First-principles data

| compound | symmetry | system | theory | remark | result | experiment |
|---|---|---|---|---|---|---|
| zinc silicate-V | Imma, #74 | Mn-for-Si substitution (MnSi), 1 in 4 | PBEsol | - | net spin moment of the cell 3 μB; largest spin moment on one atom 2.316 μB | - |
| Sn2NiRuTa2 | I-42d, #122 | Co-for-Ru substitution (CoRu), 1 in 4 | PET-OMat-S (machine-learned potential) | - | substitution energy 0.0 eV | - |
| Ni4Co2FeMn | P-4m2, #115 | Cu-for-Mn substitution (CuMn), 1 in 4 | MACE-MPA-0 (machine-learned potential) | - | substitution energy 0.5 eV | - |
| Ga2Au8Sb | C2/m, #12 | - | HSE06 | - | density of states within about 0.4 eV of the Fermi level 0.244 states/eV per atom | - |
| Bi2MgBa2 | Ibam, #72 | - | PET-MAD-S 1.6 (machine-learned potential) | - | shear modulus (Hill average) 14.94 GPa; Young's modulus (Hill average) 37.75 GPa; Poisson's ratio (Hill average) 0.263; longitudinal speed of sound in a polycrystal 2.801 km/s; transverse speed of sound in a polycrystal 1.588 km/s; elastic Debye temperature 153.5 K | - |
| Zn4STe2Se | Pm, #6 | - | GW (G0W0 from PBE) | - | onset of strong absorption (10 per μm) 3.461 eV; reflectance at 589 nm 23.94 %; refractive index at 589 nm 2.914; extinction coefficient at 589 nm 0.080; refractive index at 193 nm 2.289; extinction coefficient at 193 nm 2.762 | - |
| BaPdGeSi2 | I4mm | - | MACE-MPA-0 (machine-learned potential) | without LO-TO splitting | highest zone-center phonon 279 cm-1 | - |
| CsBrF | I4/mmm, #139 | - | PBEsol | - | shear modulus (Hill average) 7.85 GPa; Young's modulus (Hill average) 20.79 GPa; elastic constant C11 25.50 GPa; elastic constant C12 13.47 GPa; elastic constant C13 13.11 GPa; elastic constant C33 57.08 GPa | - |
| As2Te3 | - | Cl substituting for Te (3-fold site) in a sheet, 4.76% Cl | HSE06 | - | calculated widest gap near the Fermi level 1.027 eV; calculated gap between filled and empty levels 0.000 eV | - |
| VRb2Se5 | C2, #5 | (001)-oriented surface, 9.8 Å film | PBEsol | not the ground state | surface energy 0.2 J/m2 | - |
| VZnAgO4 | I-4, #82 | (100)-oriented surface, 7.6 Å film | HSE06 | - | calculated smallest direct gap 3.947 eV | - |
| Sn2Cu3Pd4 | C2/m, #12 | - | r²SCAN | - | volume 15 Å³/atom | - |
| lanthanum fluoride selenide | P63/mmc, #194 | - | PBEsol | - | calculated smallest direct gap 1.569 eV | band gap = 2.81 eV (powder, diffuse reflectance) |
| MoWNbTa | P4mm, #99 | (110)-oriented surface, 6.8 Å film | HSE06 | - | work function 4.8 eV | - |
| PtPd2Al | Fmmm | neutral Al-on-Pd antisite (12-fold site), 32-atom cell | HISS | - | density of states within about 0.4 eV of the Fermi level 0.287 states/eV per atom | - |
| Nb4AsP3 | Pc, #7 | neutral vacant P site (VP) (site 2 of 3), 32-atom cell, from the pure elements | r²SCAN | - | formation energy 4.6 eV | - |
| cesium zirconate | Cmcm, #63 | neutral vacant Zr site (VZr), 36-atom cell, from the pure elements | HSE06 | doubtful: it includes the strain energy of another functional's geometry | formation energy 16.2 eV | - |
| B1 plutonium monoantimonide | - | W-for-Pu substitution (WPu), 25% W | PBEsol | - | lattice constant a 5.957 Å; mean distance from the doped site to its 6 nearest neighbours 2.978 Å; change in volume per atom -9.386 % | - |
| PdRh5 | P4/mmm, #123 | (101)-oriented surface, 10.4 Å film | r2SCAN+SOC | doubtful: it includes the strain energy of another functional's geometry | surface energy 2.4 J/m2 | - |
| CuNa2As | Cmcm, #63 | - | DD-RSH-CAM | - | calculated widest gap near the Fermi level 1.543 eV; calculated gap between filled and empty levels 1.543 eV | - |
| Fe4YAs2 | P42/mnm, #136 | - | HISS | - | calculated band gap 0.0 eV | - |
| Ba2Fe2OSe2F2 | I4/mmm | (100) surface, 8.2 Å film | PBEsol | - | surface energy 0.6 J/m2 | - |
| BiInS2 | C2/m, #12 | (010)-oriented surface, 7.4 Å film | PBEsol | - | surface energy 0.3 J/m2 | - |
| dicopper tin trisulfide | - | (010) thin film, about 11 Å thick (on the ordered crystal's own axes), with Te for the outermost S | HSE06 | doubtful | calculated smallest direct gap 0.373 eV | - |